compound; symmetry; system; method; remark; result; measured
TaPd2; I4/mmm, no. 139; -; HSE06; -; "electronic density of states near the Fermi level (within about 0.2 eV) 0.318 states/eV per atom; Fermi velocity averaged over the Fermi surface 5.894 10⁵ m/s; G_VRH 72.42 GPa; VRH-averaged elastic modulus E 196.4 GPa; C11 279.5 GPa; C12 244.1 GPa"; -
NbWMo2Si8; P4/mmm, no. 123; -; HISS; -; theoretical electronic band gap 0.00 eV; -
Ta4Pt3; P6/mmm, no. 191; at the lattice parameters of Ta4Co3; HSE06; -; theoretical electronic band gap 0.00 eV; -
ZnAg3Zr4Bi4; I4mm, no. 107; -; r2SCAN; without LO-TO splitting; maximum zone-center phonon frequency (no LO-TO splitting) 203 cm^-1; -
Cu2Ag; Cmcm, no. 63; at the lattice parameters of Cu2In; vdW-DF3-opt1; -; electronic density of states near the Fermi level (within about 0.2 eV) 0.321 states/eV per atom; -
TiO; P-62m; +1.5% biaxial strain in the (0001) plane; PET-OMat-S (machine-learned potential); -; atomic volume 10.7 Å³ per atom; unstrained TiO (Fm-3m): volume 9.11 Å³/atom (diffraction)
Sr5CdO6; C2/m; -; r2SCAN+D3(BJ)-ATM; -; atomic volume 16.3 Å³ per atom; -
LaNiGe3; I4mm, no. 107; -; PBEsol; -; electronic density of states near the Fermi level (within about 0.2 eV) 0.245 states/eV per atom; -
ZnVAlO4; Imma, no. 74; -; HISS; -; magnetization M 0.29 μB per atom; -
AgMn2AlO4; I-42m, no. 121; -; PBEsol+SOC; not the ground state; magnetization M 1.25 μB per atom; -
Ir2Al2Ge; P-3m1; -; HSE06; -; K_0 201 GPa; -
Sc2HfAu2; P-3m1; -; r2SCAN; -; "electronic density of states near the Fermi level (within about 0.2 eV) 0.930 states/eV per atom; Drude plasma energy ħω_p averaged over directions 2.935 eV; Drude plasma frequency for light polarized in the basal plane 3.255 eV; intraband plasma energy for polarisation parallel to the c axis 2.159 eV; direction-averaged resistivity scaling figure of merit (ρ_0λ) 19.37 10⁻¹⁶ Ω m²; ρλ perpendicular to the c-axis 16.29 10⁻¹⁶ Ω m²"; -